Computed values

K2P3 (space group Fmmm, no. 69) was studied in r2SCAN+rVV10, where its volume equals 28 Å³/atom. Ca4MnTa3N8 (space group R-3m, no. 166) was studied in r2SCAN meta-GGA, where its volume equals 12 Å³/atom. Ca6Ni2Cu (space group Immm, no. 71) was studied in r2SCAN meta-GGA, where its volume equals 28 Å³/atom. Lu5Pb3 (space group P6_3/mcm, no. 193) was studied in r2SCAN meta-GGA, where its volume equals 27 Å³/atom. Cu4Ge3SiO12 (space group Pmm2, no. 25) was studied in r2SCAN+U+rVV10, where its volume equals 12 Å³/atom. Pd2Pt5Al (space group I4/mmm, no. 139) was studied in r2SCAN meta-GGA, where its volume equals 15 Å³/atom. Within r2SCAN meta-GGA, SiO2 (space group C2/c, no. 15) is found to have a volume of 18 Å³/atom. In experiments on SiO2 (C2/c), the volume is 17.22 Å³/atom (diffraction). ScTiZn2 (space group Fm-3m) was studied in r2SCAN meta-GGA, where its volume equals 17 Å³/atom. Within r2SCAN meta-GGA, MnNi14Ir (space group Amm2, no. 38) is found to have a volume of 11 Å³/atom. SrPtAsO6 (space group P312, no. 149) was studied in r2SCAN meta-GGA, where its volume equals 13 Å³/atom. Within r2SCAN meta-GGA, Sr4Pt2Au (space group R-3m, no. 166) is found to have a volume of 29 Å³/atom. TlPO2F2 (space group Cmcm) was studied in r2SCAN+rVV10, where its volume equals 16 Å³/atom. MnAsS (space group Pmn2_1, no. 31) was studied in r2SCAN meta-GGA, where its volume equals 19 Å³/atom. Within r2SCAN meta-GGA, LaCu4Ga (space group Cmmm, no. 65) is found to have a volume of 16 Å³/atom. Within r2SCAN meta-GGA, Mg4Au2Sn (space group R-3m, no. 166) is found to have a volume of 21 Å³/atom. ordered Hf0.75Ti0.25Rh (space group P4/mmm, no. 123) was studied in r2SCAN meta-GGA, where its volume equals 17 Å³/atom.